## intermetallic RhAuPb4 (I422), under uniaxial strain of -1.6% in the [110] direction
PET-OMAD-S (machine-learned potential) results
E_strained − E_unstrained: 1.266 meV atom⁻¹
tension-positive uniaxial stress: -1.085 GPa

## TaVO5 (Pnma), -3.6% biaxial strain in the (001) plane, other dimensions held
r²SCAN results
remark: doubtful
hole effective mass (harmonic mean over directions): 1.791 m_e

## intermetallic PtLi (Pm-3m)
PBEsol results
remark: without LO-TO splitting
highest-frequency Γ mode without LO–TO splitting: 455 cm⁻¹

## 4H-ZnS, (0001) plane strained biaxially by -4.5%
PBE results
lowest zone-center optical phonon frequency (negative if imaginary): 51.47 cm⁻¹
orientationally averaged electronic relative permittivity ε_r,∞: 5.954
polarization-averaged long-wavelength refractive index: 2.440
measured: unstrained ZnS (F-43m): electronic permittivity 5.13; unstrained ZnS (phase not stated): refractive index 2.4 (approximate)

## InBNAs (R3m)
MACE-MPA-0 (machine-learned potential) results
elastic stiffness coefficient c44: 12.16 GPa
ν_VRH: 0.349
longitudinal wave velocity of the polycrystalline aggregate: 4.233 km/s
speed of sound (shear waves, polycrystal): 2.038 km/s
Debye temperature from elastic wave velocities: 273.9 K

## Sc2PBr2Cl (Pmmm), (010) plane strained biaxially by +2%
PBE results
density of states within about 0.2 eV of the Fermi energy: 0.346 states/eV per atom
E_strained − E_unstrained: 8.428 meV atom⁻¹
average in-plane stress (σ_xx + σ_yy)/2 (tensile > 0): 2.659 GPa

## barium monoferrite (BaFe2S4), (001) plane strained biaxially by +1.6%
MACE-MPA-0 (machine-learned potential) results
E_strained − E_unstrained: 2.404 meV atom⁻¹
average in-plane stress (σ_xx + σ_yy)/2 (tensile > 0): 1.111 GPa

## intermetallic RhCo (Pm-3m)
PET-OMat-S (machine-learned potential) results
relative energy E_rel (reference: Pm structure): 101.3 meV atom⁻¹

## GeSb2Se4, atomically thin sheet, uniaxial ΔL/L_0 = +1% along the in-plane direction orthogonal to a shortest lattice vector
LDA results
remark: doubtful
electron affinity: 4.87 eV

## ordered Mo0.5W0.5Te2, atomically thin sheet, under an in-plane biaxial strain of +1.5%
optB88-vdW results
theoretical lowest direct band-gap energy E_dir: 0.848 eV

## Nb5V2C3N4 (Imm2), (001) plane strained biaxially by -2.4%
PBEsol results
first-shell C bond distance (max.): 2.187 Å
(001) out-of-plane strain: 2.304 %

## Cd5Zn5S2Te8 (Cm)
PBEsol results
theoretical band gap E_g: 0.27 eV

## CdInS2Cl (P2/m)
PBEsol results
theoretical band gap E_g: 0.55 eV

## SnSSe, atomically thin sheet
HSE06 results
ionization energy: 6.76 eV

## MoSSe (P6_3mc), (0001) plane strained biaxially by +2.4%
PBE+D3(BJ) results
theoretical lowest direct band-gap energy E_dir: 1.346 eV

## lanthanum lutetium nickel oxide (LaLuNi2O6) (Imm2), AFM, alternating (110) planes
SCAN results
magnetization M: 0.00 μB/atom

## ordered WSe1.5Te0.5, atomically thin sheet, uniaxial ΔL/L_0 = +2.25% along the in-plane direction orthogonal to a shortest lattice vector
PBE results
remark: doubtful: the k-points may have missed a band edge, or a crossing of bands
conduction-band effective mass: 0.35 m_e

## Ba2ZrPbO6 (P4/mmm)
PW91 results
theoretical lowest direct band-gap energy E_dir: 0.703 eV

## wurtzite CdSe
PBE results
volume per atom: 29.9 Å³/atom
measured: volume 28.05 Å³/atom (diffraction)

## titanium iridium platinum silicide (TiIr2PtSi4) (Pm)
PBEsol results
volume per atom: 14.8 Å³/atom

## Sn2CGe (R3m), -1.5% biaxial strain in the (10-10) plane
SevenNet-0 (machine-learned potential) results
volume per atom: 21.3 Å³/atom

## ordered In0.5Ga0.5S, atomically thin sheet
HSE06@PBE results
theoretical lowest direct band-gap energy E_dir: 3.074 eV

## Mg4Ni3 (C2/m)
MACE-MPA-0 (machine-learned potential) results
Hill-averaged shear modulus G_H: 24.53 GPa
VRH Young's modulus: 65.65 GPa

## tungsten molybdenum nitride (W5MoN6) (P3m1), applied [0001]–[1-100] shear of +3.38%
PBEsol results
density of states within about 0.4 eV of the Fermi energy: 0.658 states/eV per atom
E_strained − E_unstrained: 2.292 meV atom⁻¹
shear stress τ: 1.912 GPa

## lead manganese chloride (PbMnCl6) (Pmma)
r²SCAN results
magnetization M: 0.49 μB/atom

## Ba2F2ClI (P4mm), under uniaxial strain of +0.5% in the [110] direction
PBEsol results
theoretical lowest direct band-gap energy E_dir: 4.351 eV

## PbHgSSe (R3m), at 2 GPa
HSE06@PBE results
theoretical band gap E_g: 0.91 eV

## EuCO3 (R3m), at 6 GPa
PBE results
largest atomic spin magnetic moment: 6.645 μ_B

## intermetallic Mo2Fe (Fmmm), under uniaxial strain of +3% in the [001] direction
PBE results
volume per atom: 14.6 Å³/atom

## SnSiO4 (P-3m1)
r²SCAN results
theoretical band gap E_g: 2.50 eV

## BaSrHf2O6 (P4/mmm), -2.4% uniaxial strain along [001]
PET-OMAD-S (machine-learned potential) results
volume per atom: 13.8 Å³/atom

## barium calcium antimonide (BaCa2Sb2) (P-3m1)
PBE results
elastic stiffness coefficient c13: 18.75 GPa
elastic stiffness coefficient c33: 41.74 GPa
elastic stiffness coefficient c44: 22.68 GPa